compound & symmetry & functional & remark & calculated band gap [eV] & observed \\
\hline
barium copper tin selenide (BaCu$_{4}$SnSe$_{4}$) & Amm2 & HSE06 & - & 1.14 & - \\
AlC$_{2}$LiN$_{4}$ & Pnnm & r2SCAN & - & 3.65 & - \\
CuBS2 & I-42d & an optimally tuned hybrid with spin-orbit coupling & - & 2.95 & optical gap 3.61 eV (at an unstated temperature, by diffuse reflectance, on a powder) \\
TmNi3In2 & R3m, No. 160 & r2SCAN & 4f levels left out & 0.00 & - \\
thallium gold iodide (TlAu$_{3}$I$_{4}$) & P-1 & r2SCAN & - & 2.00 & - \\
sodium gallium oxide (Na$_{2}$Ga$_{2}$O$_{3}$) & C2/m & HSE06 & - & 3.70 & - \\
Heusler Au2ZrIn & Fm-3m & r2SCAN & - & 0.00 & - \\
Br$_{12}$Se$_{2}$W$_{3}$ & C2/m & an optimally tuned hybrid with spin-orbit coupling & - & 1.11 & - \\